Simulation summary

crystal	symmetry	case	method	remark	result	measured
tetragonal La1 Si6	P4/nbm, no. 125	-	PBEsol	-	V/N 18 Å³ per atom	-
trigonal Cu1 Ga1 S2	P3m1, no. 156	-	PET-OMAD-S (machine-learned potential)	-	K0 77 GPa	Cu1 Ga1 S2 (chalcopyrite, I-42d): bulk modulus = 94 GPa
Co8SiGe3	P-6m2	-	PBEsol	-	maximum local spin moment 0.023 μ_B	-
CrB-type CaSi	-	-	PBEsol	-	min. optical phonon freq. at Γ (imag. as negative) 151.0 cm-1	-
CsCl-type CsBr	Pm-3m	-	r2SCAN	-	calculated density 4.367 g cm⁻³; average nearest-neighbor distance 3.746 Å; a 4.325 Å; avg. NN distance at the Br site (8 neighbors) 3.746 Å	density = 4.44 g/cm³ (cubic), a = 4.29 Å (cubic CsCl type, quoted experimental value)
tetragonal Ba2 O6 Ti1 Zr1	P4/mmm, no. 123	-1.5% [001] uniaxial strain	PBEsol	-	mean transverse normal strain 0.349 %	-
tetragonal Ag3 Co3 Sn2	P4mm, no. 99	-	SevenNet-0 (machine-learned potential)	-	formation energy from the elements 0.1 eV per atom	-
trigonal C4 Cr3 Ta3	P3m1, no. 156	-	PBEsol	doubtful: it includes the strain energy of another functional's geometry	formation energy from the elements -0.3 eV per atom	-
α-WC	-	-	r2SCAN	-	density of states N(E) averaged over approximately EF ± 0.2 eV 0.148 states/eV per atom	-
rhombohedral Ag1 La1 O2	R-3m, no. 166	at a pressure of 10 GPa	r²SCAN+D3(BJ)	-	calculated lowest direct bandgap 3.304 eV	-
orthorhombic As1 Cu1 Mn1	Pmm2, no. 25	-	PBEsol	-	density of states N(E) averaged over approximately EF ± 0.2 eV 0.629 states/eV per atom; spin polarization near EF 11.52 %; maximum local spin moment 3.218 μ_B	As1 Cu1 Mn1 (Pnma): ordered moment = 4.3 μB (for Mn, give or take 0.2, at 6 K, by neutron diffraction, on a single crystal of Cu₀.₉₈Mn₀.₉₆As)
tetragonal Mo1 O12 W3	P4/mmm, no. 123	-	r2SCAN	doubtful	effective mass of electrons 0.25 m_0	-
tetragonal Fe1 Mn1 V2	P4/mmm, no. 123	-	LDA	doubtful: it includes the strain energy of another functional's geometry	formation energy from the elements -0.2 eV per atom	-
cubic Cu3 Ni1	Pm-3m, no. 221	-	WC	-	density of states N(E) averaged over approximately EF ± 0.2 eV 0.540 states/eV per atom; mean magnitude of the group velocity on the Fermi surface 4.401 10⁵ m/s	-
KSn2Br5	I4/mcm	-	r2SCAN	-	calculated density 4.326 g cm⁻³; average nearest-neighbor distance 2.889 Å; a 8.407 Å; c-axis lattice parameter 14.68 Å; mean first-shell distance at the Br site 2.917 Å	-
trigonal Na1 Nb1 O2	P3m1, no. 156	-	MACE-MPA-0 (machine-learned potential)	doubtful: it relaxed to a cell whose proportions differ from the given one's by over 8%	V/N 12 Å³ per atom	Na1 Nb1 O2 (P63/mmc): volume = 11.01 Å³/atom (diffraction)
orthorhombic Pd1 Pt1 Ti2	Pmm2, no. 25	-	MACE-MPA-0 (machine-learned potential)	without LO-TO splitting	highest Γ-point phonon frequency 217 cm-1	-
LaBiAl2O6	R32	+1% biaxial strain in the (0001) plane	PBEsol	-	strain perpendicular to the (0001) plane -0.515 %	-
cubic Fe1 La1 O3	Pm-3m, no. 221	-	PBE	doubtful: it includes the strain energy of another functional's geometry	formation energy from the elements -2.3 eV per atom	Fe1 La1 O3 (Pnma): formation enthalpy = -1374 kJ/mol (298 K)
wurtzite CdS	P63mc	+3% biaxial strain in the (0001) plane, other dimensions held	PBE	-	average nearest-neighbor distance 2.610 Å; shortest bond length from Cd to its first coordination sphere 2.610 Å; longest Cd bond length in the first coordination shell 2.623 Å	-
cubic Mg7 V1	Fm-3m, no. 225	-	r²SCAN+rVV10	not the ground state	density of states N(E) averaged over approximately EF ± 0.2 eV 0.651 states/eV per atom; spin polarization near EF 23.58 %; maximum local spin moment 2.805 μ_B	-
akimotoite (MgSiO3)	R-3, no. 148	+2% [0001] uniaxial strain	PBE	-	calculated Eg 6.0 eV	unstrained MgSiO3 (enstatite, Pbca): band gap = 8.8 eV (300 K, normal-incidence specular reflectance)
rhombohedral Al6 Ga1 N7	R3m, no. 160	(0001) in-plane biaxial strain of -1%	SevenNet-l3i5+D3(BJ) (machine-learned potential)	-	elastic strain energy 3.281 meV per atom; average in-plane normal stress (+ tensile, − compressive) -5.053 GPa	-
orthorhombic Al2 Ga1 N3	C222, no. 21	-	r2SCAN	-	calculated Eg 3.8 eV	Al2 Ga1 N3 (alloy, P63mc): band gap = 4.87 eV (film, optical transmittance and reflectance)